Hf2Nb5 [R-3m] by BEEF-vdW -> volume 19.3 Å³/atom
PbO2 [I41/amd], +3% biaxial strain in the (100) plane, other dimensions held by PBEsol (remark: without LO-TO splitting) -> highest-frequency Γ mode without LO–TO splitting 576 cm⁻¹ [lab value: unstrained PbO2 (P42/mnm): highest zone-centre phonon = 653 cm⁻¹ (Raman)]
Ag1 Au1 Pb4 [P4/mmm, #123] by r2SCAN -> mean density of states in a window of roughly ±0.2 eV centred on EF 0.578 states/eV per atom
Mo2 S4 Te2 W1 [Cm, #8], +1% uniaxial deformation along [010] by r2SCAN+D3(BJ) (remark: without LO-TO splitting) -> highest-frequency Γ mode without LO–TO splitting 429 cm⁻¹
Mn2 Ta3 [R-3m, #166] by PET-OMat-S (machine-learned potential) -> volume 15.3 Å³/atom
As1 Cu3 S1 Se3 [R3m, #160], pressurized to 4 GPa by r2SCAN (remark: doubtful) -> lowest q = 0 optical phonon frequency ν_opt (minus sign if imaginary) 59.02 cm⁻¹
AuCaBi [F-43m] by r2SCAN-L (remark: doubtful: the result may have an error that comes from the set-up or the analysis) -> mean density of states in a window of roughly ±0.4 eV centred on EF 0.228 states/eV per atom
Cu1 Ir1 [P4mm, #99] by HSE06 -> formation energy from the elements 0.16 eV/atom
NaCl-type scandium monosulphide, uniaxial [001] strain of -2.25%, laterally clamped by rev-vdW-DF2 -> computed VBM–CBM gap 0.00 eV [lab value: unstrained ScS (Fm-3m): band gap = 0 eV (metallic, no gap)]
CdV2Te4 [C2/m], on the lattice of MgV2Te4 by r2SCAN -> largest atomic spin magnetic moment 2.195 μ_B
Sc1 Se2 Y1 [R3m, #160] by PBEsol (remark: doubtful) -> electron-phonon resistivity at 300 K 44.9 μΩ cm
K2 P2 Si1 [Ibam, #72] by PBEsol -> ε(0) 10.1
C1 Hf3 N3 Zr1 [P4/mmm, #123] by r2SCAN -> a 3.234 angstrom, lattice parameter c 9.148 angstrom, mass per unit volume 11.81 g cm⁻³, ⟨dNN⟩ 2.248 angstrom
Co1 Mn1 Ni1 Pt1 [Pmmm, #47], -1.5% (001) biaxial strain by r2SCAN (remark: without LO-TO splitting) -> highest-frequency Γ mode without LO–TO splitting 278 cm⁻¹
Cu1 Hf2 Mo1 [P4/mmm, #123], at the lattice parameters of Hf2MoPt by r2SCAN+SOC -> computed VBM–CBM gap 0.00 eV
C2 N2 Nb3 V1 [P3m1, #156] by PBEsol -> mean density of states in a window of roughly ±0.2 eV centred on EF 0.583 states/eV per atom, G_Hill 170.8 GPa, Hill-averaged Young's modulus 432.4 GPa, C11 537.9 GPa, C12 200.1 GPa, C13 130.5 GPa
Ag1 Br1 H1 I1 [Pm, #6] by PBEsol -> computed minimum direct energy gap 1.589 eV
Ca2ScBiO6 [R-3] by r2SCAN -> Debye temperature (elastic) 504.8 K
Zn2SeS [R3m] by MACE-MPA-0 (machine-learned potential) (remark: without LO-TO splitting) -> highest-frequency Γ mode without LO–TO splitting 230 cm⁻¹
ordered Mo0.75W0.25N [P-6m2, #187], +0.8% uniaxial deformation along [11-20] by AM05 -> mean density of states in a window of roughly ±0.2 eV centred on EF 0.523 states/eV per atom
Li1 Ru1 Sn1 Ta1 [F-43m, #216] by SCAN -> volume 15.3 Å³/atom
B2 Ni1 Y1 [Amm2, #38], pressurized to 4 GPa by r2SCAN -> longest Y–neighbour distance in the first coordination sphere 3.109 angstrom, ΔV/V0 -2.845 %
BaYZnAg3 [Cc] by PBEsol -> mean density of states in a window of roughly ±0.4 eV centred on EF 0.640 states/eV per atom, Γ-point frequency of the computational cell's topmost phonon branch 170.9 cm⁻¹
Ag1 Cu1 Sb1 [F-43m, #216], -3% (001) biaxial strain by HSE06 -> mean density of states in a window of roughly ±0.2 eV centred on EF 0.297 states/eV per atom, average Fermi velocity 11.06 10⁵ m/s, average in-plane stress (tensile positive) -2.268 GPa
Hf1 N4 Ti2 V1 [Cmmm, #65] by rSCAN (remark: doubtful: it includes the strain energy of another functional's geometry) -> formation energy from the elements -1.78 eV/atom
ordered K0.5Rb0.5TlO [Cm, #8] by r2SCAN -> mass per unit volume 6.330 g cm⁻³, ⟨dNN⟩ 2.470 angstrom, a 13.36 angstrom, cell length b 3.657 angstrom, lattice parameter c 6.337 angstrom, cell angle beta (conventional cell) 106.7 °
Ba2 Bi3 [Immm, #71], -1% (001) biaxial strain by r2SCAN -> a 4.761 angstrom, cell length b 7.901 angstrom, lattice parameter c 10.30 angstrom, mass per unit volume 7.727 g cm⁻³, ⟨dNN⟩ 3.428 angstrom, smallest first-neighbour distance of barium 3.679 angstrom [lab value: Ba2 Bi3 (Immm): a = 4.819, b = 7.989, c = 9.982 Å (293 K, diffraction, on the paper's own axes)]
ordered YSc0.5In0.5N2 [Cmmm, #65], -1.2% (001) biaxial strain by r2SCAN -> computed VBM–CBM gap 1.24 eV
BaSr2CaSe4 [Cmmm] by PBEsol (remark: without LO-TO splitting) -> highest-frequency Γ mode without LO–TO splitting 197 cm⁻¹
BeMg4Se5 [I-4] by MACE-MPA-0 (machine-learned potential) -> G_Hill 22.69 GPa, Hill-averaged Young's modulus 59.49 GPa, C11 78.29 GPa, C12 36.88 GPa, C13 42.65 GPa, C33 71.69 GPa
Ag1 Cs1 F6 Hf1 [P312, #149] by r2SCAN -> lowest q = 0 optical phonon frequency ν_opt (minus sign if imaginary) 18.87 cm⁻¹, average high-frequency dielectric constant 2.018, n_avg (long-wavelength limit, mean over directions) 1.421, double refraction (ne − no) -0.048
CaCo3ZnAl [P2/m] by PBEsol -> net spin moment 0.49 μ_B/atom